First-principles data

compound & space group & case & theory & remark & result & experiment \\
\hline
GeSc₂S₄ & Cccm, orthorhombic & - & HSEsol & - & computed E_g 1.6 eV & - \\
Ca₂MnSbO₆ & C2/m, monoclinic & - & PBEsol & not the ground state; without LO-TO splitting & highest optical phonon frequency at Γ 713 1/cm & - \\
wurtzite InP & - & -1.6% equibiaxial strain in (101̄0) & HSE06 & - & computed E_g 1.6 eV & InP (P63mc): band gap 1.42 eV (nanostructure, 300 K, photoluminescence) \\
ordered Ta₀.₂₅Nb₀.₇₅As & P2₁/m, monoclinic & under an applied pressure of 3 GPa & PBEsol & - & N(E) within ~0.4 eV of E_F 0.625 states/eV per atom & - \\
kawazulite (Bi₂Te₂Se) & - & -0.75% strain applied along the [11̄00] axis & HSE06+D3 & - & mean lateral strain ε_lat 0.183 % & - \\
Ba₂NiP₂ & I4/mmm, tetragonal & under an applied pressure of 1 GPa & r2SCAN & - & (V − V_0)/V_0 -2.836 % & - \\
Mn₃Si & P6₃/mmc, hexagonal & 120° spin configuration & LDA & - & computed E_g 0.0 eV & Mn3Si (Fm-3m): band gap 0 eV (metallic, no gap) \\
CoPdNi & Imm2, orthorhombic & -1.6% equibiaxial strain in (001) & PBEsol & - & unit-cell parameter a 2.548 Å; cell parameter along the b axis 3.481 Å; c-axis length 7.927 Å; calculated density 10.58 g/cm³; average nearest-neighbor distance 2.481 Å; shortest center-to-vertex distance in the Co coordination polyhedron 2.448 Å & - \\
Na₂MgTiS₄ & I4̄2m, tetragonal & - & PET-MAD-S 1.6+D3(BJ) (machine-learned potential) & - & bulk elastic modulus 36 GPa & - \\
Hf2Co6B & Fm-3m & +1.5% biaxial strain in the (001) plane & PBEsol & - & N(E) within ~0.2 eV of E_F 0.770 states/eV per atom; spin polarization around the Fermi energy -7.42 %; largest atomic spin magnetic moment 0.447 μB; magnetocrystalline anisotropy energy (MAE, easy axis positive) 0.007 meV atom⁻¹; MAE density (easy axis if positive) 0.093 MJ/m³; orbital moment of the most magnetic element 0.018 μB & - \\
MnTe & P6₃/mmc, hexagonal & - & PBEsol & not the ground state; doubtful & calculated density 7.303 g/cm³; c-axis length 5.635 Å & a = 4.116, c = 6.661 Å (polycrystal, 4 K, neutron powder diffraction); MnTe (α, NiAs type, P63/mmc): density 6.062 g/cm³ (298 K, X-ray unit cell volume) \\
ordered In₀.₅Ga₀.₅P & P3m1, trigonal & +3% equibiaxial strain in (0001) & PBEsol & - & E(ε) − E(0) 18.60 meV atom⁻¹; average in-plane stress (tensile positive) 4.252 GPa & - \\
Cr5Ge & Cmmm & - & PBEsol & - & volume per atom 12 Å^3/atom & - \\
cubic double perovskite Ba₂YNbO₆ & - & -0.5% strain applied along the [111] axis & LDA & doubtful & orientationally averaged effective hole mass (harmonic average) 1.372 m_e & - \\
NbSnSe₄ & C2/m, monoclinic & in the NbSnS₄ lattice & r²SCAN+D3(BJ) & - & average nearest-neighbor distance 2.586 Å; ⟨d_NN⟩ (Se site, 3-fold coordination) 2.624 Å & - \\
VCo₃ & P6₃/mmc, hexagonal & -3% equibiaxial strain in (101̄0) & HSE06 & - & computed E_g 0.0 eV & - \\
Mg₂ScN & R3̄m, rhombohedral & - & BEEF-vdW & - & bulk elastic modulus 61 GPa & - \\
ZrPt2S4Te2 & C2/m & - & r²SCAN+D3(BJ) & - & calculated density 6.926 g/cm³; average nearest-neighbor distance 2.492 Å; unit-cell parameter a 18.40 Å; cell parameter along the b axis 3.611 Å; c-axis length 6.264 Å; ∠(a, c) of the conventional cell 94.71 deg & - \\
ordered In₀.₂Al₀.₄Ga₀.₄Sb₀.₆As₀.₄ & Cm, monoclinic & - & SevenNet-l3i5 (machine-learned potential) & - & Debye temperature derived from elastic moduli 225.6 K & - \\
Cr₂TaMoC₄ & P2/m, monoclinic & - & r2SCAN & - & volume per atom 10 Å^3/atom & - \\
BaBi₂HfO₆ & R3, rhombohedral & [0001]–[11̄00] shear strain: +0.75% & PBEsol & - & E(ε) − E(0) 0.070 meV atom⁻¹; shear stress τ 0.195 GPa & - \\
Cu2InGaS4 & I-42m & - & PBEsol & doubtful: the gap is so narrow that the bands may be inverted & orientationally averaged effective hole mass (harmonic average) 0.192 m_e & - \\
Zr₄TiCrN₆ & C2/m, monoclinic & - & PBEsol & - & volume per atom 11 Å^3/atom & - \\
CsCuF₆ & R3̄, rhombohedral & - & MS1 & - & ΔE_f -1.5 eV/atom & - \\
RaSr₂Hg₆As₆ & P3̄1m, trigonal & - & r2SCAN & - & computed E_g 0.0 eV & - \\
ScFe₅ & P6/mmm, hexagonal & - & PBEsol & - & computed E_g 0.0 eV & - \\
Li₂PbSi & F4̄3m, cubic & - & vdW-DF-cx & - & ΔE_f 0.0 eV/atom & - \\
MgCrGaO₄ & Imma, orthorhombic & - & MACE-MPA-0 (machine-learned potential) & not the ground state & bulk elastic modulus 177 GPa & - \\
Ti2SnSSe5 & P3m1 & on the lattice of Hf2SnSSe5 & r²SCAN+D3(BJ) & - & computed lowest direct band-gap energy E_dir 0.313 eV & - \\
Sn3SiC & Ima2 & - & PET-OMat-S (machine-learned potential) & - & volume per atom 21 Å^3/atom & - \\
AuInO₂ & P6₃/mmc, hexagonal & in the AuBiO₂ lattice & HSE06 & doubtful & computed lowest direct band-gap energy E_dir 1.466 eV & - \\
MnCoZn2 & I4/mmm & - & PET-OMat-S (machine-learned potential) & - & minimum optical phonon frequency ω_min at the Γ point (imaginary modes negative) 168.4 1/cm & - \\